DFT results

Calculations on NbMoTi6 (P4/mmm) with r²SCAN yield a volume of 17 Å^3/atom. With PET-OMAD-S (machine-learned potential), we obtain for BeHgPbSe$_4$ (I-4) a volume of 26 Å^3/atom. Calculations on PbO (Pm-3m) with SCAN yield a volume of 16 Å^3/atom. Measurements on PbO (P4/nmm) find a volume of 19.65 Å³/atom (30 K, diffraction). With PBEsol, we obtain for BAl$_6$As$_6$Sb (R3m) a volume of 22 Å^3/atom. Calculations on Ta$_2$FeSi$_2$ (P4/mbm) (at a pressure of 6 GPa) with mBEEF yield a volume of 13 Å^3/atom. With r²SCAN, we obtain for HgZn$_2$S$_2$Se (P3m1) a volume of 23 Å^3/atom. Calculations on fergusonite YNbO$_4$ (C2/c) (-1.5% equibiaxial strain in (010)) with CHGNet 0.3.0 (machine-learned potential) yield a volume of 13 Å^3/atom. As measured, unstrained YNbO4 (C2/c) has a volume of 12.36 Å³/atom (diffraction). Calculations on MoNi9As2 (P4/mmm) with PBEsol yield a volume of 11 Å^3/atom. With r2SCAN+rVV10, we obtain for ZrHfSnTe6 (P3m1, trigonal) a volume of 32 Å^3/atom. With r²SCAN, we obtain for Ca$_3$CuN$_2$O (P4/mmm) a volume of 15 Å^3/atom. With MACE-MPA-0+D3(BJ) (machine-learned potential), we obtain for BaLuAgS$_3$ (Cmcm) (-1% equibiaxial strain in (001)) a volume of 22 Å^3/atom. Calculations on Au7Pb (Fm-3m) with PBEsol yield a volume of 18 Å^3/atom. Calculations on NbNiSi3 (Cmmm) (+1.6% uniaxial strain along [001]) with r²SCAN yield a volume of 14 Å^3/atom. With HSE06, we obtain for Sr$_2$Ca$_2$Sb$_2$Te (I4/mmm) a volume of 39 Å^3/atom. Calculations on Au2Pb (Fm-3m) with AM05 yield a volume of 24 Å^3/atom. As measured, Au2Pb (Fd-3m) has a volume of 20.75 Å³/atom (diffraction). Calculations on Ba$_2$IrScO$_6$ (I4/mmm) with MACE-MPA-0 (machine-learned potential) yield a volume of 14 Å^3/atom.